Zr4P2Se3S (space group Pm), -2.25% uniaxial strain along [100] by HSE06+D3(BJ) => calculated band gap 0.00 eV
Ir2BaAs2 (space group I4/mmm) by r2SCAN meta-GGA => lattice parameter a 4.068 Å, c-axis length 12.99 Å, mass density 10.38 g/cc, nearest-neighbor distance averaged over all atoms 2.653 Å; vs measured: a = 4.052, c = 12.787 Å (polycrystal, 295 K, powder X-ray diffraction)